First-principles data

r2SCAN gives cubic HfSb (P2<sub>1</sub>3, cubic) a mean atomic volume of 22.1 Å^3/atom.
r2SCAN predicts that minrecordite (CaZn(CO<sub>3</sub>)<sub>2</sub>) has a mean atomic volume of 10.7 Å^3/atom.
PBE gives orthorhombic Ca<sub>2</sub>BiVO<sub>6</sub> (Cmc2<sub>1</sub>, orthorhombic) a mean atomic volume of 15.2 Å^3/atom.
r2SCAN+U+rVV10 gives dinickel orthosilicate spinel a mean atomic volume of 9.3 Å^3/atom. Experiment gives Ni2SiO4 (Fd-3m) a volume of 9.30 Å³/atom (293 K, diffraction).
r2SCAN gives MnFe2GaO4(OH)4 (P21) a mean atomic volume of 8.2 Å^3/atom.
r2SCAN predicts that cubic Ag<sub>3</sub>Sb (I-43m, cubic) has a mean atomic volume of 19.7 Å^3/atom. As measured, Ag3Sb (Pmm2) has a volume of 18.69 Å³/atom (diffraction).
r2SCAN+rVV10 gives tetragonal Na<sub>2</sub>La<sub>2</sub>Sb<sub>2</sub>O (I4/mmm, tetragonal) a mean atomic volume of 25.6 Å^3/atom.
r2SCAN gives orthorhombic CuSi<sub>2</sub>N<sub>3</sub> (Imm2, orthorhombic) a mean atomic volume of 9.7 Å^3/atom.
r2SCAN predicts that tetragonal CsNaMgI<sub>4</sub> (I-4, tetragonal) has a mean atomic volume of 47.7 Å^3/atom.
r2SCAN predicts that tetragonal Mn<sub>4</sub>SnSe<sub>2</sub> (I4/mmm, tetragonal) has a mean atomic volume of 23.1 Å^3/atom.
r2SCAN+U predicts that tetragonal Na<sub>2</sub>MnCl<sub>4</sub> (P4<sub>2</sub>/mmc, tetragonal) has a mean atomic volume of 24.0 Å^3/atom. As measured, Na2MnCl4 (Pbam) has a volume of 22.66 Å³/atom (diffraction).
r2SCAN gives LuScS3 (Fddd) (no spin) a mean atomic volume of 22.6 Å^3/atom.
r2SCAN predicts that tetragonal ScTiRh<sub>2</sub> (I4/mmm, tetragonal) has a mean atomic volume of 15.6 Å^3/atom.
r2SCAN gives orthorhombic TaV<sub>2</sub>Si (Ama2, orthorhombic) a mean atomic volume of 14.1 Å^3/atom.
r2SCAN+rVV10 gives Cu3BeI5 (P1) a mean atomic volume of 28.0 Å^3/atom.
HSEsol predicts that hexagonal caesium lead bromide (P6<sub>3</sub>/mmc, hexagonal) has a mean atomic volume of 39.7 Å^3/atom. Measurements on CsPbBr3 (Pnma) find a volume of 39.66 Å³/atom (293 K, diffraction).
r2SCAN predicts that SrPd2Ge2 (I4/mmm) has a mean atomic volume of 19.9 Å^3/atom.
r2SCAN+rVV10 predicts that orthorhombic caesium tetraiodomercurate (Pnma, orthorhombic) has a mean atomic volume of 47.8 Å^3/atom. Experiment gives Cs2HgI4 (P21) a volume of 50.80 Å³/atom (diffraction).
r2SCAN predicts that tetragonal Rb<sub>3</sub>N<sub>2</sub>Br<sub>9</sub> (P4/mmm, tetragonal) has a mean atomic volume of 42.2 Å^3/atom.
r2SCAN gives rhombohedral Cs<sub>2</sub>Cu<sub>3</sub>HfF<sub>12</sub> (R-3m, rhombohedral) a mean atomic volume of 16.8 Å^3/atom.
PBE gives cubic SrTiO3 (Pm-3m) a mean atomic volume of 12.2 Å^3/atom. Experimentally, it has a volume of 11.91 Å³/atom (diffraction).
r2SCAN+rVV10 gives orthorhombic KBa<sub>2</sub>Ta<sub>3</sub>O<sub>10</sub> (Amm2, orthorhombic) a mean atomic volume of 15.0 Å^3/atom.
r2SCAN predicts that orthorhombic Ta<sub>2</sub>NbAu (Ama2, orthorhombic) has a mean atomic volume of 17.7 Å^3/atom.
r2SCAN gives hexagonal NaAu<sub>2</sub>In (P6<sub>3</sub>/mmc, hexagonal) a mean atomic volume of 21.1 Å^3/atom.